First-principles data

Formula, Space group, System, Functional, Remark, Result, experiment
PbSnO₂, "Imma, #74", "ultrathin sheet, 1 layer", SCAN, -, ionization potential 4.88 eV, -
BaSrZr₂O₆, "P4/mmm, #123", -, PBE, -, crystal density 5.642 g/cm3; average distance from each atom to its closest neighbor 2.272 Å; average distance from Ba to its 12 nearest neighbors 2.980 Å; average distance from Sr to its 12 nearest neighbors 2.959 Å, -
wurtzite GaP, "P6₃mc, #186", -, PBE+D3, doubtful: it includes the strain energy of another functional's geometry, enthalpy of formation -0.42 eV atom⁻¹, "GaP (zincblende, F-43m): formation enthalpy = -100.2 kJ/mol, or -0.5193 eV/atom (298 K)"
CsAg₃Cl₄, "Pm3̄m, #221", -, PBEsol, -, isotropic shear modulus μ (Hill approximation) 9.16 GPa; Young's modulus (Voigt–Reuss–Hill average) 25.25 GPa; highest phonon frequency at q = 0 for the cell used in the calculation 292.8 cm^-1; νH 0.378; longitudinal wave velocity of the polycrystalline aggregate 3.103 km/s; shear sound speed (polycrystalline) 1.376 km/s, -
LiCu₂Sn, "P6₃/mmc, #194", "(101̄0) slab, 10.9 Å film", LDA, -, average distance from each atom to its closest neighbor 2.442 Å; film thickness measured between the outermost atomic centers 9.799 Å; minimum interatomic distance 2.351 Å, -
CaSc₂CO₂, "I4/mmm, #139", -, SevenNet-0 (machine-learned potential), -, enthalpy of formation -2.07 eV atom⁻¹, -
B₆C₃Se₂S, -, ultrathin sheet, PBEsol, doubtful, EA 3.78 eV, -
YScInN₃, "Imm2, #44", -, PBEsol, -, lowest zone-center optical phonon frequency (negative if imaginary) 119.8 cm^-1, -
CsRb₃, "Fm3̄m, #225", "K_{Cs}, 1 in 8", PBEsol, -, density of states N(E) averaged over approximately EF ± 0.4 eV 0.941 states/eV per atom, -
MgInAlO₄, "R3m, #160", "Zn_{Al}, 1 in 4", RPBE, "doubtful: a missing or small moment may come from starting with too little spin, or none", total spin magnetic moment of the cell 0.000 μB; largest local spin magnetic moment μ_spin 0.000 μB, -
SnGeSi₂C₄, "Pm, #6", "V_{C}⁰ (next to 1 Ge, 1 Si and 2 Sn), 32-atom cell, from the pure elements", PBE, doubtful: it includes the strain energy of another functional's geometry, formation enthalpy 0.79 eV, -
La₂ScAlO₆, "R3̄, #148", -, LDA, doubtful, me* 2.36 m0, -
Li₈H₆O₆BrCl, "Pm, #6", -, PBEsol, -, atomic volume 11.4 Å^3/atom, -
Al2Cu, Immm, -, PBEsol, -, density of states N(E) averaged over approximately EF ± 0.2 eV 0.339 states/eV per atom; average Fermi velocity 10.88 10⁵ m/s, -
wurtzite GaAs, P63mc, -, r2SCAN, -, a 3.994 Å; c lattice constant 6.588 Å; crystal density 5.279 g/cm3; average distance from each atom to its closest neighbor 2.451 Å; minimum interatomic distance 2.451 Å, "a = 3.989, c = 6.564 Å (powder); GaAs (cubic, F-43m): density = 5307 kg/m³, or 5.307 g/cm³ (single crystal)"
beta-Sn3N4, P63/m, -, PBE, -, enthalpy of formation 0.33 eV atom⁻¹, -
PbSn₄Se₅, "I4/mmm, #139", "(100) slab, 4.2 Å film", r2SCAN, -, ionization potential 4.91 eV, -
Zn₆P₃I₂Cl, -, ultrathin sheet, LDA, doubtful, ionization potential 4.07 eV, -
C, Fd-3m, -, HSE06, -, theoretical Eg (direct) 7.025 eV, smallest direct gap = 7.3 eV (diamond)
CGe₂Si₅, "R3m, #160", -, GFN1-xTB (tight binding), -, density of states N(E) averaged over approximately EF ± 0.4 eV 0.121 states/eV per atom, -
ScRu, "R3̄m, #166", "Sc_{Ru}⁰, under +2% of biaxial strain in the (111) plane, 32-atom cell", LDA, -, density of states N(E) averaged over approximately EF ± 0.4 eV 0.679 states/eV per atom, -
GaSe, -, ultrathin sheet, r²SCAN+D4, -, EA 3.51 eV, -
Ti5C2N3, C2/m, "neutral C vacancy, 30-atom cell, from the pure elements", PET-OMat-S (machine-learned potential), -, formation enthalpy 1.01 eV, -
Mo₃CrN₄, "P3̄m1, #164", "vanadium at the Cr position, 1 in 4", PBEsol, doubtful, substitutional energy -1.34 eV, -
In₂Al₃GaN₆, "P1, #1", -, SevenNet-0 (machine-learned potential), -, bulk modulus B0 171 GPa, -
α-GeTe, -, "V_{Ge}⁰, 32-atom cell", PBE, -, mean outward displacement of first-shell atoms from the defect site 0.024 Å; maximum host-atom displacement 0.146 Å, -
PtS₂, "P3̄m1, #164", "ultrathin sheet, 3 layers", PBE+D3(BJ), -, EA 4.84 eV, -
MgTiB4, P6/mmm, "(11-20) surface, 9.0 Å film", PBEsol, -, E_vac − EF 4.51 eV, -
Ga₄AlAs₅, "I4̄, #82", "(100) slab, 13.5 Å film", PBEsol, -, ionization potential 4.92 eV, -
InBPSb, "P3m1, #156", -, PBEsol, without LO-TO splitting, maximum zone-center phonon frequency (no LO-TO splitting) 658 cm^-1, -
SnSiGe₂, "Cm, #8", -, PBE, -, a 7.233 Å; unit-cell parameter b 4.174 Å; c lattice constant 7.256 Å; crystal density 4.694 g/cm3; average distance from each atom to its closest neighbor 2.490 Å; average distance from Si to its 4 nearest neighbors 2.493 Å, -
BiSbSeTe₂, "R3m, #160", "ultrathin sheet, 2 layers", r2SCAN, doubtful, ionization potential 4.92 eV, -